Compound & Symmetry & Case & Functional & Remark & Result & expt. \\
\hline
monoclinic TiMo₂NbC₄ & C2/m, #12 & - & WC & doubtful: it includes the strain energy of another functional's geometry & ΔH_f -0.47 eV per atom & - \\
trigonal Cd₂SeTe & P3m1, #156 & point defect Mg(Cd) (next to 1 Se and 3 Te), substituted fraction x = 1/16 & BLYP & doubtful: it includes the strain energy of another functional's geometry & substitution energy -1.30 eV & - \\
tetragonal MgLa₂Y(1 0 0) & I4̄m2, #119 & 4.9 Å slab & vdW-DF-cx & - & workfunction 1.95 eV & - \\
Sc3RhAu2 & P4/mmm & - & PET-OMat-S (machine-learned potential) & - & C44 51.34 GPa; Poisson's ratio (Voigt–Reuss–Hill average) 0.343; longitudinal acoustic velocity (polycrystalline average) 4.234 km/s; polycrystalline shear wave velocity 2.070 km/s; Debye temperature from elastic constants 260.7 K & - \\
tetragonal Ga₂SSe₂ & I4₁md, #109 & point defect Sᵢ[0], 50-site supercell, all Δμ = 0 relative to the elemental phases & LDA & doubtful: it includes the strain energy of another functional's geometry & formation energy E_f 0.00 eV & - \\
AgNCO & P21/m & sheet, 3 layers & GAM & - & computed minimum vertical band gap 3.321 eV & - \\
monoclinic Mg₄Zn₃CdTe₈ & C2, #5 & - & HSE06 & - & ρ_calc 4.625 g/cm³; average nearest-neighbour interatomic distance 2.707 Å; unit-cell edge length a 8.991 Å; b 12.67 Å; lattice constant c 8.996 Å; β angle of the conventional unit cell 89.98 degrees & - \\
tetragonal Mn₃Fe₄(1 0 1) & I4/mmm, #139 & 8.2 Å slab & PBEsol & - & workfunction 4.04 eV & - \\
tetragonal Pd₅HgAs & P4/mmm, #123 & point defect Ni(Pd) (12-fold site), substituted fraction x = 1/20 & PBEsol & - & substitution energy 0.82 eV & - \\
monoclinic V₂MnPd₈ & C2/m, #12 & - & SevenNet-l3i5 (machine-learned potential) & - & lowest optical-branch frequency at the BZ center (negative for an imaginary mode) 64.31 1/cm & - \\
cubic BaCuSi & P2₁3, #198 & point defect Si(Cu)[0], 24-site supercell, all Δμ = 0 relative to the elemental phases & HSE06 & doubtful: it includes the strain energy of another functional's geometry & formation energy E_f -0.23 eV & - \\
monoclinic Ru₈PtRh₃ & C2, #5 & distant pair & r2SCAN+SOC & doubtful: it includes the strain energy of another functional's geometry & defect–defect interaction energy (negative if attractive) 0.119 eV & - \\
monoclinic Ca₂V₂O₇ & C2/m, #12 & - & r2SCAN+D3(BJ)-ATM & - & ΔH_f -3.03 eV per atom & Ca2V2O7 (P-1): formation enthalpy -3083 kJ/mol (298 K, Kubaschewski's thermochemical tables) \\
tetragonal TaAl₆(1 0 1) & I4/mmm, #139 & 8.4 Å slab & r2SCAN & - & average nearest-neighbour interatomic distance 2.735 Å; separation of the film's two opposite outermost atomic planes 7.807 Å; closest atom–atom distance 2.696 Å & - \\
trigonal Cd₂Zn₄S₃Se₃ & P3m1, #156 & point defect Sb(S) (site 1 of 3), substituted fraction x = 1/12 & PBEsol & doubtful: the moment doesn't fit the electron count, so bands are partly filled on this k-mesh & computed widest DOS gap near the Fermi level E_F 0.402 eV; computed HOMO-LUMO energy gap ΔE_HL 0.000 eV & - \\
monoclinic Ba₆O₅F(0 1 0) & C2/m, #12 & 11.6 Å slab & HISS & - & computed energy band gap 0.00 eV & - \\
monoclinic Ba₂ZnO₂Cl₂ & C2/m, #12 & point defect V(Ba)[0], 28 atoms/cell & r2SCAN+rVV10 & - & M_tot per cell 2 Bohr magnetons; maximum local spin moment 0.632 Bohr magnetons & - \\
rhombohedral In₃Bi₃S₈ & R3̄m, #166 & point defect Zn(In) (6-fold site), substituted fraction x = 1/6 & PBEsol & - & density of states N(E) averaged over approximately E_F ± 0.4 eV 0.206 states/eV per atom & - \\
monoclinic Ga₃Al₂Sb₅(1 0 0) & C2, #5 & 9.7 Å slab & PBEsol & - & computed energy band gap 0.62 eV & Al0.4Ga0.6Sb (alloy, F-43m): band gap 1.16 eV (300 K, cast ingot, p-type 8.6e17 to 2.8e18 cm-3, optical) \\
triclinic CuZn₂WO₆ & P1, #1 & point defect V(O)[0] (site 5 of 6), 30-site supercell, all Δμ = 0 relative to the elemental phases & HSE06 & doubtful: it includes the strain energy of another functional's geometry & formation energy E_f 3.56 eV & - \\
Rb2NaNbOF5 & I4mm & Cl substituting for F (4-fold site), 1 in 20 & BEEF-vdW & doubtful: the average over energy may be far from the value at the Fermi level itself, and can even change the other way & density of states N(E) averaged over approximately E_F ± 0.4 eV 0.282 states/eV per atom & - \\
Mg8N4HF3 & R-3m & - & r2SCAN & - & computed energy band gap 2.49 eV & - \\
cubic CaMgYZn & F4̄3m, #216 & - & PBEsol & - & average volume per atom 25.0 Å³ per atom & - \\
tetragonal ZrSiO₄ & I4₁/amd, #141 & point defect Ta(Zr), substituted fraction x = 1/8 & HSE06 & - & computed widest DOS gap near the Fermi level E_F 4.234 eV; computed HOMO-LUMO energy gap ΔE_HL 2.166 eV; M_tot per cell 1 Bohr magnetons; maximum local spin moment 0.778 Bohr magnetons & undoped ZrSiO4 (body-centred tetragonal, I41/amd): band gap 6.5 eV (approximate experimental value) \\
tetragonal Rb₂VCl₄Br₂ & I4/mmm, #139 & - & mBEEF & - & magnetic moment 0.11 Bohr magnetons per atom & - \\
triclinic ScSbSeTe₂ & P1, #1 & point defect V(Sc)[0] (site 3 of 3), 30-site supercell, all Δμ = 0 relative to the elemental phases & HSE06+D3(BJ) & doubtful: it includes the strain energy of another functional's geometry & formation energy E_f 5.60 eV & - \\
Pb3SnSe4 & P-1 & neutral Sn vacancy, 32-atom cell, from the pure elements & PBEsol & doubtful & formation energy E_f 1.35 eV & - \\
trigonal CsHgTlCl₆ & P312, #149 & - & GAM & - & ⟨ε_∞⟩ 2.956; long-wavelength index of refraction (isotropic average) 1.719 & - \\
monoclinic Ag₇Cu₂ & C2/m, #12 & - & PET-OMat-S (machine-learned potential) & - & bulk modulus B 94 GPa & - \\
orthorhombic Co₅GaB₂ & Immm, #71 & - & PBEsol+DMFT & - & largest long-lived d-shell local moment in the paramagnetic state 0.874 Bohr magnetons; max. instantaneous d moment 1.615 Bohr magnetons; quasiparticle mass renormalization 1.851 & - \\
Sc5Sb4S & I4/mmm & (100) surface, 6.0 Å film & HSEsol & - & density of states N(E) averaged over approximately E_F ± 0.2 eV 0.447 states/eV per atom & - \\
tetragonal Mg₂Pd₉In & P4/mmm, #123 & point defect In(Pd)[0] (site 4 of 4), 24-site supercell, all Δμ = 0 relative to the elemental phases & PBEsol & - & formation energy E_f -0.95 eV & - \\